## BeCd2O3 (space group Cmc21), (110) surface, 10.0 Å film
SG4 results
calculated energy band gap: 0.49 eV

## InS (space group C2/m)
rev-vdW-DF2 results
V/N: 26.8 Å^3/atom
measured: InS (Pnnm): volume 23.29 Å³/atom (diffraction)

## tetragonal nickel(II) chromite, Pt_Ni defect, on 1 of 4 sublattice sites
HSE06 results
cell spin magnetic moment: 28 Bohr magnetons
largest atomic spin magnetic moment: 2.892 Bohr magnetons

## TeOSe (space group P21/m), neutral O vacancy, 24-atom cell, from the pure elements
r2SCAN+D3(BJ) results
remark: doubtful: the cell's symmetry or starting geometry may have kept it from a lower structure
energy of formation: 2.10 eV

## NaCl-type cadmium(II) selenide, Mg_Cd defect, on 1 of 27 sublattice sites
r2SCAN results
unit cell dimension a: 5.680 Å
average bond length at the dopant site (6 nearest neighbors): 2.794 Å
relative change in volume per atom: -0.327 %

## Co3 Ni1 Ru2 (space group Pm), neutral V_Ru defect (site 2 of 4), 36-atom supercell, referenced to the pure elements
PBEsol results
energy of formation: 1.97 eV

## SrHN (space group Pnma), (010) surface, 9.7 Å film
r2SCAN results
ionisation energy: 2.84 eV

## Ag2 P4 Sr3 Zn2 (space group P3̄m1), Te_P defect (3-fold site), on 1 of 12 sublattice sites
r2SCAN results
unit cell dimension a: 4.350 Å
lattice parameter c: 15.35 Å
average bond length at the dopant site (3 nearest neighbors): 2.725 Å
relative change in volume per atom: 2.640 %

## Ag1 Cr1 F1 O3 (space group C2/m)
rVV10 results
remark: without LO-TO splitting
highest-frequency Γ mode without LO–TO splitting: 932 cm-1

## Cd1 P2 Rb4 (space group R3̄m)
PET-OMat-S (machine-learned potential) results
E_f: -0.33 eV/atom

## (010) Ge4 Hf2 Mo3 surface (space group P2₁/c), film thickness 10.2 Å
PBEsol results
surface energy per unit area: 2.01 J/m²

## In2Al2PSb3 (space group P1), Bi substituting for Sb (site 2 of 3), 1 in 12
r2SCAN results
energy of substitution: 0.54 eV

## Al5 Ir1 Rh4 (space group P4/mmm)
r2SCAN+D3(BJ)+SOC results
calculated energy band gap: 0.00 eV

## RhCu2Zn5 (space group C2/m), neutral Rh vacancy, 32-atom cell, from the pure elements
MACE-MPA-0 (machine-learned potential) results
energy of formation: 1.54 eV

## In5AsSb4 (space group Imm2), (010) surface, 11.4 Å film
PBEsol results
calculated minimum direct band gap: 0.485 eV

## Ga1 Yb1 (space group Pm3̄m)
r2SCAN+D3(BJ) results
DOS near E_F (about ±0.2 eV): 0.405 states/eV per atom
mean Fermi speed: 9.095 10⁵ m/s